compound, space group, case, method, volume [Å³ per atom], experiment
Hf2Ti2CN3, #25, -, MACE-MPA-0 (machine-learned potential), 10.8, -
WMo2Si6, #21, +0.8% uniaxial strain parallel to [010], PET-OMAD-S+D3(BJ) (machine-learned potential), 12.9, -
Sc2InAlO6, #187, -, GGA-PBEsol, 11.6, -
Li2Cu2NCl, #71, ε_biax = +1% in the (010) plane, SevenNet-l3i5 (machine-learned potential), 16.2, -
Mn3ZnN, Pm-3m, -3% biaxial strain in the (001) plane, GGA-PBEsol, 9.9, unstrained Mn3ZnN (Pm-3m): volume 11.88 Å³/atom (diffraction)
galena (lead sulfide), #225, NaCl-type starting structure, r²SCAN, 26.4, volume 26.15 Å³/atom (diffraction)
titanium dioxide, #180, -, GFN1-xTB (tight binding), 17.0, TiO2 (P42/mnm): volume 10.38 Å³/atom (diffraction)
Re3N, P-6m2, +1% biaxial strain in the (11-20) plane, PET-OMAD-S (machine-learned potential), 12.2, -
MgZn7O8, C2/m, -, rigid-ion Morse (force field), 9.1, -
K2BaGeO4, #82, -, AM05, 20.4, -
Ga2NP, #156, -, GGA-PBEsol, 15.5, -
SnSi2O6, C2, -, AM05, 13.9, -
AgCu2Al, #160, at 1.5 GPa, PET-OMAD-S (machine-learned potential), 13.3, -
Cu2ZnSnO4, #164, ε_biax = +1.5% in the (0001) plane, SevenNet-0 (machine-learned potential), 13.9, -
GeSi7, Pm, -, Tersoff (force field), 20.3, -
Cu2ZnSnS3Se, #1, "P1 ordered phase, 42% dissimilar pairs", r²SCAN, 20.6, -